Computed values

With HISS, we obtain for monoclinic ordered MnS0.75Se0.25 (space group Cm, no. 8) (remark: not the ground state) a largest single-site spin moment (m_max) of 4.605 μB.
With PBEsol0, we obtain for rhombohedral NiCN2 (space group R-3m, no. 166) a largest single-site spin moment (m_max) of 1.627 μB.
With r2SCAN+rVV10, we obtain for monoclinic Ba2CuNiO4 (space group C2/m, no. 12) ((001) in-plane biaxial strain of -3%, no out-of-plane cell relaxation) a largest single-site spin moment (m_max) of 0.559 μB, an energy difference ΔE with respect to the unstrained lattice of 21.92 meV/atom and an average in-plane stress (tensile positive) of -8.076 GPa.
With LDA+U, we obtain for GdScO3 (space group Pnma) a largest single-site spin moment (m_max) of 6.862 μB.
Calculations on ZnVF6 (space group R-3m) with r2SCAN meta-GGA yield a largest single-site spin moment (m_max) of 0.832 μB.
With r2SCAN meta-GGA, we obtain for tetragonal MnBeZn2O4 (space group I-42m, no. 121) (uniaxially strained by -1.6% along [110]) a largest single-site spin moment (m_max) of 4.166 μB, an energy difference ΔE with respect to the unstrained lattice of 1.230 meV/atom and an axial stress under uniaxial loading (tensile positive) of -2.304 GPa.
Calculations on pyrophanite (MnTiO3) with vdW-DF2 yield a largest single-site spin moment (m_max) of 4.377 μB. When it is measured, the ordered moment is 4.55 μB (powder, for Mn, 4.2 K, neutron diffraction).
Calculations on tetragonal EuAgSeF (space group P4/nmm, no. 129) (uniaxially strained by +3% along [110]) with PBEsol+U yield a largest single-site spin moment (m_max) of 6.738 μB.
Calculations on cubic FeVF6 (space group Fm-3m, no. 225) with PBEsol+SOC (remark: not the ground state) yield a largest single-site spin moment (m_max) of 3.928 μB and a maximum magnitude of the site-projected orbital moment of 0.136 μB.
Calculations on monoclinic VSn2I6 (space group C2/m, no. 12) with LC-ωPBE yield a largest single-site spin moment (m_max) of 2.831 μB.
With r2SCAN meta-GGA, we obtain for K3CrMo2O6 (space group C2/m) (remark: not the ground state; doubtful: the cell isn't fully relaxed) a largest single-site spin moment (m_max) of 2.649 μB.
With HSE06 hybrid DFT, we obtain for monoclinic HfVSi2O7 (space group C2, no. 5) (at 3 gigapascals) a largest single-site spin moment (m_max) of 2.420 μB.
With r2SCAN meta-GGA, we obtain for tetragonal Ba2V2Se2OF2 (space group I4/mmm, no. 139) (uniaxially strained by +1.5% along [100]) (remark: not the ground state; doubtful: two programs disagree under PBEsol) a largest single-site spin moment (m_max) of 2.382 μB, an energy difference ΔE with respect to the unstrained lattice of 1.626 meV/atom and an axial stress under uniaxial loading (tensile positive) of 1.786 GPa.
Calculations on rhombohedral HfV2MoO6 (space group R3, no. 146) with MS-PBEl yield a largest single-site spin moment (m_max) of 2.005 μB.
With r2SCAN meta-GGA, we obtain for magnetite (Fe3O4) (space group Fd-3m, no. 227) (remark: doubtful: the run may have ended in a false, metastable or unconverged electronic or spin state) a largest single-site spin moment (m_max) of 3.962 μB. Experiment gives it an ordered moment of 3.6 μB (single crystal, for Fe, 298 K, B (octahedral) site, possibly 1.2% Ti, room temperature uncertain).
With r2SCAN+rVV10, we obtain for monoclinic CuNiGe3O8 (space group Cm, no. 8) a largest single-site spin moment (m_max) of 1.674 μB.